DFT results

Calculations on HfTi3Pd4In2Sb2 (C2) with PBEsol (remark: doubtful) yield an effective mass of electrons of 1.04 m_0.

Calculations on a neutral V_Co center (site 3 of 3) in orthorhombic Ni₅Co₃ (Pmm2, No. 25) (supercell size: 32 atoms, chemical potential limit: Co-rich) with MACE-MPA-0 (machine-learned potential) yield a ΔEf of 1.64 eV.

Calculations on alpha-Sn (Fd-3m) with r2SCAN yield a length of lattice vector a of 6.566 angstrom. Experiment gives it a = 6.46 Å (diamond, gray tin).

Calculations on trigonal ZnAuLaAs₂(112̄0) (P3m1, No. 156) (4.3 Å thick layer) with HSE06 yield a valence band maximum below the vacuum level of 4.32 eV.

With rev-vdW-DF2, we obtain for tetragonal Au₄Pd₂Ca(101) (I4/mmm, No. 139) (12.7 Å thick layer) a WF of 5.22 eV.

Calculations on a neutral Nb-on-Mo antisite in TiMo2NbC4 (P-1) (32-atom cell) with r2SCAN yield an electronic density of states near the Fermi level (within about 0.4 eV) of 0.301 states/eV per atom.

With HSE06, we obtain for monoclinic lutetium monosilicide (P2₁/m, No. 11) a Debye temperature from elastic constants of 360.9 K.

With WC, we obtain for the (11-20) surface of RbSbTe2 (R3m) (6.7 Å film) an electron affinity χ of 3.21 eV.

With HSE06, we obtain for tetragonal ordered Hf₀.₅Zr₁.₅Au(110) (P4mm, No. 99) (4.6 Å thick layer) a theoretical bandgap of 0.00 eV.

Calculations on monoclinic Zn₆HgCdTe₃Se₅ (Cm, No. 8) with PBEsol yield a ΔHf of -0.46 eV/atom.

With r2SCAN+D3(BJ), we obtain for a freestanding sheet of orthorhombic ordered ZrS₀.₅Se₁.₅ (Pmn2₁, No. 31) (1-layer) an electron affinity χ of 5.17 eV.

Calculations on tetragonal Bi₂Eu₃S₄F₄ (I4/mmm, No. 139) with rVV10 yield a magnetic moment per atom of 1.55 Bohr magnetons per atom. Experiment gives Bi2Eu3S4F4 (I4/mmm) a saturation moment per atom of 1.291 μB (polycrystal, saturation value of a Brillouin fit to M(H) at 5 K).

With HSE06, we obtain for the (110) surface of TiCu2Al (Fm-3m) (6.3 Å film) a theoretical bandgap of 0.00 eV.

Calculations on a neutral Sbᵢ center in rhombohedral Co₂Sb₃ (R3̄c, No. 167) (supercell size: 30 atoms, chemical potential limit: Co-rich) with PET-OMat-S (machine-learned potential) yield a ΔEf of 2.64 eV.

Calculations on a neutral Ta vacancy (next to 3 C and 3 N) in Ta2CN (P-3m1) (32-atom cell) with vdW-DF3-opt2 yield an electronic density of states near the Fermi level (within about 0.4 eV) of 0.435 states/eV per atom.

With HSE06, we obtain for tetragonal ZnCd₄S₄Te(100) (I4̄m2, No. 119) (6.2 Å thick layer) (remark: doubtful: the cells may differ in a second way, such as a distortion that only some of them made, so their differences needn't come from the stated change) a slab thickness d between the centres of the outermost atoms of 5.022 angstrom.

With HSE06+D3, we obtain for a sheet of ZrS3 (P21/m) (2 layers) an electron affinity χ of 4.58 eV.

With PBEsol, we obtain for a neutral Sb_P center in monoclinic BaSb₂P (C2/m, No. 12) (vs. pure elements, 32 atoms/cell) a ΔEf of 0.19 eV.

Calculations on the (100) surface of La5NS4 (R-3m) (13.6 Å film) with HSE06 yield a WF of 3.47 eV.

With r2SCAN, we obtain for hexagonal AuCu₂Mg₃Ba₃ (P6̄, No. 174) a ΔHf of -0.19 eV/atom.

With HSEsol+SOC, we obtain for a (100) film of NiAu5 (about 13 Å thick ({100} on the underlying tetragonal axes), with Ag for the outermost Au) a theoretical bandgap of 0.00 eV.

With r2SCAN, we obtain for a P_O center (site 1 of 3) in monoclinic Hf₃Ba₂O₈ (C2/m, No. 12) (site fraction 1/16) a theoretical largest energy gap near the Fermi level of 2.225 eV and a theoretical energy gap between occupied and unoccupied states of 0.487 eV.

With optB86b-vdW, we obtain for an Al_Hg center in orthorhombic HgCd₂S₂Se (Cmc2₁, No. 36) (site fraction 1/6) (remark: doubtful: it includes the strain energy of another functional's geometry) a ΔE_sub of -1.39 eV.

With PBEsol, we obtain for a (110) film of FeSi (about 14 Å thick, with Os for the outermost Fe) a nearest-neighbor distance averaged over all atoms of 2.351 angstrom, a thickness d from the bottommost to the topmost atom of 12.29 angstrom and a nearest-neighbour distance from a substitution site to the rest of the slab of 2.386 angstrom.